Within r2SCAN+rVV10, PtWS3Se [P3m1] is found to have a cell volume per atom of 19.4 Å³/atom.
TaW4MoAs6 [P3m1] (+1.6% uniaxial strain along [0001]) was studied in SevenNet-0 (machine-learned potential), where its cell volume per atom equals 18.0 Å³/atom.
Ni6Ge2Si [P-62m] was studied in rMS-RPBEl, where its cell volume per atom equals 11.4 Å³/atom.
rubidium tantalate [Pm-3m] was studied in hybrid DFT (HSE06), where its cell volume per atom equals 13.1 Å³/atom. In the lab, RbTaO3 (C2/m) shows a volume of 16.53 Å³/atom (diffraction).
Within hybrid DFT (HSE06), ordered ScTe0.5S0.5 [P4/mmm] is found to have a cell volume per atom of 21.6 Å³/atom.
Sn2HfLa2 [Immm] was studied in DFT-PBEsol, where its cell volume per atom equals 29.0 Å³/atom.
Within r2SCAN+D3(BJ), Nb2WS2Te4 [P3m1] is found to have a cell volume per atom of 24.1 Å³/atom.
N2Se3O [Cc] was studied in r2SCAN+D3(BJ), where its cell volume per atom equals 19.5 Å³/atom.
W3Ni [Fm-3m] was studied in DFT-PBEsol, where its cell volume per atom equals 14.6 Å³/atom.
Cs2AlGaC4O12 [P-1] (-1% uniaxial strain along [100]) was studied in PET-OMat-S (machine-learned potential), where its cell volume per atom equals 13.8 Å³/atom.
Within DFT (r2SCAN), Mg3Hg2Se5 [I-4m2] (-0.75% biaxial strain in the (001) plane) is found to have a cell volume per atom of 27.4 Å³/atom.
SnTi3 [Cmcm] (at 8 GPa) was studied in HISS, where its cell volume per atom equals 16.5 Å³/atom.
Within DFT-PBEsol, Pb2SnLa6 [Amm2] is found to have a cell volume per atom of 32.5 Å³/atom.
Within DFT (r2SCAN), MoNb4Hf4 [I4/mmm] (-2.4% uniaxial deformation along [100]) is found to have a cell volume per atom of 19.2 Å³/atom.
V5Te2 [I4/mmm] was studied in rVV10, where its cell volume per atom equals 18.0 Å³/atom.
VTaRu2O8 [Imm2] (ε_biax = +2.4% in the (010) plane) was studied in DFT-PBEsol, where its cell volume per atom equals 10.8 Å³/atom.
Pb3MoO6 [C2/m] was studied in PET-OMAD-S (machine-learned potential), where its cell volume per atom equals 15.1 Å³/atom.
AuAgTa6 [P4/mmm] was studied in DFT-PBEsol, where its cell volume per atom equals 17.4 Å³/atom.
Within PET-OMat-S+D3(BJ) (machine-learned potential), ordered In0.75Ga0.25S [Cm] (ε_biax = +2% in the (100) plane) is found to have a cell volume per atom of 25.7 Å³/atom.
Pt6TiCa [P4/mmm] was studied in DFT (r2SCAN), where its cell volume per atom equals 15.9 Å³/atom.
Within DFT (r2SCAN), BiBa2Li2Sb [Imma] (ε_biax = -2% in the (001) plane) is found to have a cell volume per atom of 31.2 Å³/atom.
Co4Mn3Si [I4/mmm] was studied in r2SCAN+rVV10, where its cell volume per atom equals 11.1 Å³/atom.
Fe3ZnS4 [P-43m] was studied in MACE-MPA-0 (machine-learned potential) (remark: not the ground state), where its cell volume per atom equals 18.1 Å³/atom.
Sn6AuNi [R-3] was studied in DFT-PBEsol, where its cell volume per atom equals 23.5 Å³/atom.